[GGA-PBEsol] LuS (P63/mmc): E_form = -1.91 eV/atom; vs experiment: LuS (Fm-3m): formation enthalpy = -2.159 eV/atom (powder, 298 K, Knudsen effusion mass spectrometry with Gibbs-Duhem integration)
[MACE-MPA-0 (machine-learned potential)] Mg2SnSiAs4 (C2): E_form = -0.30 eV/atom
[GGA-PBE] Mg2BePAs (P3m1): E_form = -0.44 eV/atom
[GGA-PBEsol] ferroelectric orthorhombic zirconium(IV) oxide: E_form = -3.53 eV/atom; vs experiment: ZrO2 (phase not stated): formation enthalpy = -258.2 kcal/mol, or -3.732 eV/atom (298 K)
[GGA-PBEsol] Cd3HgSe4 (R3m): E_form = -0.47 eV/atom
[PET-OMat-S (machine-learned potential)] PbSnSeTe (R3m): E_form = -0.42 eV/atom
[rSCAN] rock salt sodium fluoride (Fm-3m): E_form = -2.94 eV/atom; vs experiment: formation enthalpy = -573.6 kJ/mol (villiaumite, 298 K)
[PBE+U] NaSbCrO4 (P4322): E_form = -1.90 eV/atom
[r²SCAN] GST-124, isolated sheet (remark: doubtful: it includes the strain energy of another functional's geometry): E_form = -0.07 eV/atom
[PET-OMat-S (machine-learned potential)] Ti4Ni3P8 (P-4m2): E_form = -0.81 eV/atom
[MS2] SiGe (P3m1): E_form = 0.04 eV/atom
[rev-vdW-DF2] MoVTe4 (P-6m2): E_form = -0.28 eV/atom
[r²SCAN] Mo4RuCo (R-3m) (remark: doubtful: it includes the strain energy of another functional's geometry): E_form = 0.73 eV/atom
[GGA-PBEsol] InAl2P2N (P3m1): E_form = -0.27 eV/atom
[PET-MAD-S 1.6 (machine-learned potential)] InBP2 (R3m): E_form = 0.02 eV/atom
[SCAN] titanium(II) oxide (P-6m2) (remark: doubtful: it includes the strain energy of another functional's geometry): E_form = -2.78 eV/atom; vs experiment: TiO (phase not stated): formation enthalpy = -542.9 kJ/mol (298 K)
[DFT-LDA] Ba2MnFeO6 (P4/mmm) (remark: doubtful: it includes the strain energy of another functional's geometry): E_form = -2.53 eV/atom
[PET-OMat-S (machine-learned potential)] Ta3VSe16I2 (F222): E_form = -0.52 eV/atom
[RPBE] WMoSeTe3 (P-3m1) (remark: doubtful: it includes the strain energy of another functional's geometry): E_form = -0.13 eV/atom
[MACE-MPA-0 (machine-learned potential)] lead monotelluride (Cmcm): E_form = -0.40 eV/atom; vs experiment: PbTe (B1, Fm-3m): formation enthalpy = -0.379 eV/atom (298 K)
[r²SCAN] GeSb2Se4 (R-3m) (remark: doubtful: it includes the strain energy of another functional's geometry): E_form = 0.02 eV/atom
[GGA-PBEsol] AuCu3-type YIn3 (Pm-3m): E_form = -0.49 eV/atom
[rSCAN] InScO3 (C2/m): E_form = -2.81 eV/atom
[LDA+SOC] PbPtS4 (P-3m1) (remark: doubtful: it includes the strain energy of another functional's geometry): E_form = -0.27 eV/atom
[PBE+D3(BJ)] BaMg2P2 (P-3m1): E_form = -0.94 eV/atom
[GGA-PBEsol] LiBiO3 (R-3c): E_form = -1.25 eV/atom
[DFT-LDA] Zr2TiSe6 (P-3m1): E_form = -1.04 eV/atom
[DFT-LDA] CdHgS2 (R-3m): E_form = -0.38 eV/atom
[PW91] HfO2 (Pca21): E_form = -3.64 eV/atom; vs experiment: HfO2 (P21/c): formation enthalpy = -1145 kJ/mol, or -3.955 eV/atom (298 K, Barin thermochemical tables)
[PET-OMat-S (machine-learned potential)] Na2Al2SiAs (P4mm): E_form = -0.21 eV/atom
[PBE+U] Sr4Cr6MoO16 (C2): E_form = -2.38 eV/atom
[GGA-PBEsol] Nb3V2N5 (R-3m): E_form = -1.18 eV/atom